Computed values

formula; symmetry; theory; shear modulus μ [GPa]; elastic modulus [GPa]; expt.
S3SrTe; Pna2_1; r2SCAN meta-GGA; 13; 33; -
AlSiTe; R-3m; r2SCAN+rVV10; 23; 55; -
Co6GeMn5; Immm; r2SCAN meta-GGA; 122; 305; -
X2-O5Sc2Si; C2/c; r2SCAN meta-GGA; 70; 178; -
chalcopyrite CuInSe2; I-42d; r2SCAN+rVV10; 23; 61; shear modulus = 21.81 GPa (polycrystal, 295 K, from pulse-echo speeds of sound), Young's modulus = 68.8 GPa (chalcopyrite, ultrasound)
Ac3CoO6; Cmc21; r2SCAN meta-GGA; 38; 102; -
Al5Co; I4/mcm; r2SCAN meta-GGA; 57; 145; -
Cd3SeTe2; Cc; r2SCAN+rVV10; 14; 38; -
scheelite-type CaMoO4; I4_1/a; r2SCAN meta-GGA; 41; 105; shear modulus = 40 GPa (tetragonal, single crystal, 298 K, Hill average of single-crystal constants, adiabatic, ultrasonic pulse), Young's modulus = 103 GPa
Li2Mn3O7; P-1; r2SCAN meta-GGA; 54; 138; -
Ir2Pb3; R-3c; r2SCAN meta-GGA; 17; 50; -
CaN4Th3; Pm-3m; r2SCAN meta-GGA; 87; 224; -
Al2Ge2O8Sr; P-3; r2SCAN meta-GGA; 37; 99; -
AgLiO; I4/mmm; r2SCAN meta-GGA; 25; 69; -
TaCo3; R-3m; DFT (PBEsol); 142; 363; -
AuGa; Pnma; revTPSS; 25; 69; -
Ti4Ni4Ge7; I4/mmm; r2SCAN meta-GGA; 86; 220; -
NaScSe2; R-3m; r2SCAN meta-GGA; 32; 78; -
TiNb2C2; C2/c; r2SCAN meta-GGA; 100; 259; -
orthorhombic GeMnNi; Pnma; r2SCAN meta-GGA; 52; 137; -
GeMn3N; I4/mcm; r2SCAN meta-GGA; 57; 145; -
CaC5H2O4N2·H2O; P2_1/c; r2SCAN meta-GGA; 19; 48; -
CGa2V3; P4_132; r2SCAN meta-GGA; 124; 311; -
Ca3Ge4Pt4; Immm; r2SCAN meta-GGA; 52; 136; -
S4SnSr3; Cmmm; r2SCAN+rVV10; 33; 83; -
GaGeO3; P-31m; r2SCAN meta-GGA; 64; 165; -
FNSc2; R-3m; r2SCAN meta-GGA; 63; 160; -
Sc2Ni3P4; P-4m2; r2SCAN meta-GGA; 84; 213; -
C7H7N2SBr; C2/c; r2SCAN+D4; 4; 12; -
antifluorite Na2O; -; r2SCAN meta-GGA; 35; 85; -
O6TaTi2; C2/m; r2SCAN+U; 137; 347; -
AlO4W; C2/m; r2SCAN+U; 153; 385; -